{"formula": "ZnV2O4", "sg": "I41/a", "xc": "r2SCAN+U", "maximum magnetic moment on an individual atom [μ_B]": 1.50, "magnetization [T]": 0.00, "ferromagnetic stabilization energy relative to the lowest competing magnetic order [meV per magnetic atom]": -27, "lab value": "ZnV2O4 (phase not stated): ordered moment = 0.8 μB (for V, 4.2 K)"}
{"formula": "yttrium nickelate (YNiO3)", "sg": "Pnma", "xc": "r2SCAN", "maximum magnetic moment on an individual atom [μ_B]": 1.32, "magnetization [T]": 0.22, "ferromagnetic stabilization energy relative to the lowest competing magnetic order [meV per magnetic atom]": 11, "lab value": "YNiO3 (monoclinic distorted perovskite, insulating state, P21/c): ordered moment = 0.7 μB (powder, for Ni)"}
{"formula": "vanadium(III) oxyfluoride (VOF)", "sg": "P1", "xc": "HSE06", "maximum magnetic moment on an individual atom [μ_B]": 1.49, "magnetization [T]": 0.00, "ferromagnetic stabilization energy relative to the lowest competing magnetic order [meV per magnetic atom]": -43}
{"formula": "Na3Mn3Si2O10", "sg": "Pm", "xc": "r2SCAN+U", "maximum magnetic moment on an individual atom [μ_B]": 3.20, "magnetization [T]": 0.20, "ferromagnetic stabilization energy relative to the lowest competing magnetic order [meV per magnetic atom]": -144}
{"formula": "UMnIrSn", "sg": "F-43m", "xc": "r2SCAN", "maximum magnetic moment on an individual atom [μ_B]": 3.90, "magnetization [T]": 0.28, "Fermi-level spin polarization magnitude [%]": 49, "ferromagnetic stabilization energy relative to the lowest competing magnetic order [meV per magnetic atom]": -284}
{"formula": "nickel(IV) fluoride (NiF4)", "sg": "C2/m", "xc": "r2SCAN+U+rVV10", "remark": "the magnetic order is undecided", "maximum magnetic moment on an individual atom [μ_B]": 1.04, "magnetization [T]": 0.21, "Fermi-level spin polarization magnitude [%]": 100, "ferromagnetic stabilization energy relative to the lowest competing magnetic order [meV per magnetic atom]": 0.8}
{"formula": "MgNiO(BO3)", "sg": "P21/c", "xc": "r2SCAN+U", "maximum magnetic moment on an individual atom [μ_B]": 1.07, "magnetization [T]": 0.00, "ferromagnetic stabilization energy relative to the lowest competing magnetic order [meV per magnetic atom]": -5}
{"formula": "germanium carbide (GeC)", "sg": "C2/m", "xc": "r2SCAN+rVV10", "remark": "the magnetic order is undecided", "maximum magnetic moment on an individual atom [μ_B]": 0.23, "magnetization [T]": 0.00, "Fermi-level spin polarization magnitude [%]": 0.00, "ferromagnetic stabilization energy relative to the lowest competing magnetic order [meV per magnetic atom]": -3}